First-principles data

## Ca1 Ni1 Si1 (space group P213)
r2SCAN meta-GGA results
formation energy per atom: -0.58 eV per atom

## natisite-type Na2TiGeO5
r2SCAN meta-GGA results
volume per atom: 12.6 Å³/atom
observed: volume = 12.71 Å³/atom (diffraction)

## In2VO4(AsO4) (space group Amm2)
B3LYP results
calculated E_g: 4.27 eV

## thorium monosilicide (space group Pnma)
r2SCAN meta-GGA results
formation energy per atom: -0.72 eV per atom
observed: formation enthalpy = -126 kJ/mol (298 K)

## La2OS2 (space group R-3m)
r²SCAN+rVV10 results
volume per atom: 24.5 Å³/atom

## Ni2 Se3 Ta1 (space group P21/m), (10-1)-oriented surface
r²SCAN+rVV10 results
E_vac − E_F: 5.08 eV

## F4 O20 Sb1 Sr8 Ta3 Zn4 (space group P1)
r²SCAN+rVV10 results
magnetic moment per atom: 0.00 Bohr magnetons per atom

## As31 Au1 Ge8 Si8 Zn16 (space group P1)
r²SCANh results
formation energy per atom: -0.25 eV per atom

## B3 Co2 Ni1 Ta1 W2 (space group Pnma), (011)-oriented surface, NM calculation
r2SCAN meta-GGA results
E_vac − E_F: 4.82 eV

## chalcopyrite BeGeP2, (110)-oriented surface, sites: 1
the study of adsorption in the RPA (on RPBE's orbitals and r²SCAN's structures) results
RPA adsorption energy of CO: -0.46 eV

## Au1 Ge7 O48 V16 (space group P1)
HSE06 hybrid DFT results
remark: the magnetic order is undecided
magnetic moment per atom: 0.01 Bohr magnetons per atom

## Ba4 Cs1 La1 Si6 (space group Pmmn)
r²SCAN+rVV10 results
formation energy per atom: -0.49 eV per atom

## LaTiTaO6 (space group P-31m)
r2SCAN meta-GGA results
magnetic moment per atom: 0.00 Bohr magnetons per atom

## Ir2 Y2 Zn1 (space group Immm)
revTPSS results
theoretical density: 10.62 g/cc
density of states at the Fermi level: 0.48 per eV per atom

## C20 Ta19 (space group I4/m)
r2SCAN meta-GGA results
volume per atom: 11.3 Å³/atom

## CaIrSi (space group P4/nmm), elements: metals
r2SCAN meta-GGA results
minimum anti-site pair energy: 3.65 eV